Calculations on the (100) AgMg2F5 surface in Cmcm, #63 with r2SCAN yield a surface energy of 0.63 J/m2. Calculations on Ta2PtSe7 in C2/m with vdW-DF3-opt2 yield a computed band gap of 0.00 eV. Calculations on BaTe3 in P-421m, #113 (gap: HSE06, wavelength: 589, thickness: 500) with r2SCAN with independent particles and HSE06's gap yield a spread of the onset of absorption between polarisations of 0.18 eV, an absorption coefficient at 589 nm of 7.19 per μm, a limiting solar efficiency of a film 500 nm thick of 24.4 % and an electronic permittivity by independent particles of 10.36. With r2SCAN, we obtain for the (11-3) surface of YRh3As2 in C2/m an adsorption energy of O by r2SCAN of -0.39 eV, an adsorption energy of C by r2SCAN of 2.29 eV and an adsorption energy of C less that of O by r2SCAN of 2.673 eV. Calculations on the (01-1) Fe3Al3Ge2 surface in P-1, #2 with r2SCAN yield a work function of 4.41 eV. Calculations on Mg6HfO8 in Fm-3m, #225 with r2SCAN yield a formation energy of -3.02 eV/atom. Calculations on ordered Mg0.75Zn0.25Te in P-43m, #215 (partner: Al(111)) with a learned potential, on a structure that it relaxed and DFT didn't yield a work of adhesion to Al(111) by a learned potential, on a structure that it relaxed and DFT didn't of 0.48 J/m² and a wetting ratio with Al(111) by a learned potential, on a structure that it relaxed and DFT didn't of 0.22. Calculations on the (11-22) La5Pb3C surface in P63/mcm, #193 with r2SCAN yield a surface energy of 0.74 J/m2. With RPA, on RPBE's structures, we obtain for the (010) surface of Zr2Ni2Pb in Cmmm (sites: 1) an adsorption energy of Cl in the RPA of -2.31 eV, an adsorption energy of OH in the RPA of -1.81 eV and an adsorption energy of Cl less that of OH in the RPA of -0.50 eV. Calculations on pyrite-type RuSe2 with r2SCAN+rVV10 yield a formation energy of -0.55 eV/atom. Experimentally, it has a formation enthalpy of -160 kJ/mol (at 298 K, from decomposition pressures). Calculations on the (01-12) Li2Cu3Zn surface in R-3m, #166 with r2SCAN yield a surface energy of 1.18 J/m2. Calculations on ordered Sn0.2Ge0.8Te0.8S0.2 in R3m, #160 with vdW-DF-cx yield a magnetic moment of 0.00 μB/atom. Calculations on the (01-11) PtAg2 surface in P-3m1, #164 with r2SCAN yield a work function of 4.74 eV. With r2SCAN+rVV10, we obtain for MnIn15Sb8P8 in C2, #5 a shear modulus of 23 GPa and a Young's modulus of 61 GPa. With r2SCAN, we obtain for the Va_C⁰ defect in cubic VC (C-rich conditions) a formation energy of -0.61 eV. Calculations on fergusonite LaNbO4 in C2/c, #15 with PBE0 yield a computed least direct gap of 6.27 eV, a density of 5.88 g/cm³ and an energy above competing phases of -85 meV/atom. Measurements on it find an optical gap of 4.35 eV (from a fit that allows for excitons, at an unstated temperature, by diffuse reflectance, on a powder) and a density of 5.906 g/cm³ (monoclinic, powder, X-ray density, XRD unit cell).